First-principles data

KGd(CO3)2 [Pmc2_1] by HSE -> theoretical VBM–CBM gap 5.5 eV
MgTe (magnesium telluride) [F-43m] by HSE -> theoretical VBM–CBM gap 3.3 eV [expt.: band gap = 3.6 eV]
MgZnO2 (magnesium zinc oxide) [P3m1] by HSE -> theoretical VBM–CBM gap 3.6 eV [expt.: Mg0.5Zn0.5O (alloy): band gap = 4.5 eV (film)]
CaGa10O16 (calcium gallium oxide) [R3m] by HSE -> theoretical VBM–CBM gap 3.7 eV
Sr12Al14O33 (strontium aluminum oxide) [P1] by G0W0 with spin-orbit coupling -> theoretical VBM–CBM gap 5.0 eV
Cd5In2Se8 (cadmium indium selenide) [I-4m2] by G0W0 with spin-orbit coupling -> theoretical VBM–CBM gap 1.8 eV
Cd2TeS [Pmc2_1] by HSE -> theoretical VBM–CBM gap 1.5 eV
Ca4NF5 [P2/m] by HSE -> theoretical VBM–CBM gap 3.6 eV